ZrNi2P2 in I4/mmm, tetragonal
functional: MS-B86bl
density of states N(E) averaged over approximately EF ± 0.2 eV: 0.331 states/eV per atom

L12 Al3Y
functional: r2SCAN
ρ_calc: 3.687 g/cm^3
mean nearest-neighbour distance: 3.002 Å
a: 4.245 Å
mean bond length between the Al site and its 12 nearest neighbours: 3.002 Å
lab value: Al3Y (hexagonal, high-temperature): density = 3.6 g/cm³

Ti2Nb2Ru in I4/mmm, tetragonal
functional: PET-OMat-S (machine-learned potential)
formation enthalpy: -0.26 eV per atom

Sc3PdN in I4/mcm, tetragonal
functional: r²SCAN+rVV10
density of states N(E) averaged over approximately EF ± 0.2 eV: 0.968 states/eV per atom

Li2InO2F in P-3m1
functional: r2SCAN
formation enthalpy: -2.36 eV per atom

CaNbO3 in R-3c, rhombohedral
functional: PBEsol+DMFT
maximum long-time d-shell magnetic moment in the paramagnetic phase: 0.219 μB
largest unscreened (instantaneous) d-shell local moment: 1.496 μB
ratio of the quasiparticle effective mass to the band mass: 1.282

ZrCuSn in P-6m2, hexagonal, on the lattice of ZrCuGa
functional: PBEsol
density of states N(E) averaged over approximately EF ± 0.4 eV: 0.415 states/eV per atom
isotropically averaged Drude plasma energy: 2.167 eV
unscreened plasma energy in the basal plane: 2.133 eV
intraband plasma frequency ωp (E ∥ c): 2.234 eV
orientation-averaged ρλ product: 26.16 10⁻¹⁶ Ω m²
ab-plane ρ × λ: 27.12 10⁻¹⁶ Ω m²

CaPd5Si in P4/mmm, tetragonal
functional: PBEsol
remark: without LO-TO splitting
maximum zone-center phonon frequency (no LO-TO splitting): 334 cm^-1

NaLiCdO2 in P3m1, -1.5% biaxial strain in the (11-20) plane
functional: TM
E_strain: 2.708 meV atom⁻¹
average in-plane stress (tensile positive): -2.265 GPa

Zn2Cd3SSe4 in Imm2, orthorhombic, +1.5% biaxial strain in the (001) plane, other dimensions held
functional: M06
remark: doubtful: the k-mesh, or the interpolation on it, may be too coarse
calculated Eg^dir: 2.097 eV

Zr3NbN4 in Pm-3m, cubic
functional: r2SCAN
density of states N(E) averaged over approximately EF ± 0.2 eV: 0.405 states/eV per atom
polycrystalline shear modulus in the Voigt-Reuss-Hill approximation: 154.2 GPa
modulus of elasticity (Hill average): 390.1 GPa
elastic tensor component C11: 600.6 GPa
elastic tensor component C12: 114.3 GPa
elastic tensor component C44: 112.8 GPa

Co8N in Fm-3m, cubic, +4.5% shear strain between [001] and [110]
functional: PBEsol
lowest q = 0 optical phonon frequency ν_opt (minus sign if imaginary): 108.2 cm^-1

SrCu2O2 in I4_1/amd, tetragonal, -1% uniaxial strain along [001]
functional: PBEsol
mean atomic volume: 14.4 A^3/atom

hexagonal zinc telluride in P6_3mc, hexagonal, +2.4% biaxial strain in the (10-10) plane, other dimensions held
functional: DD-r²SCANH
calculated bandgap energy: 2.23 eV
lab value: ZnTe (P63mc): band gap = 2.3 eV (nanostructure, micro-photoluminescence of single nanowires at room temperature)

V2O3 (vanadium sesquioxide) in Immm, orthorhombic
functional: PBEsol+DMFT
calculated bandgap energy: 0.00 eV
lab value: V2O3 (phase not stated): band gap = 0.6 eV (approximate, insulating phase below about 150 K)

TiVMo2O6 in R3, rhombohedral, +2.4% biaxial strain in the (0001) plane
functional: GAM
magnetic moment: 0.52 μB/atom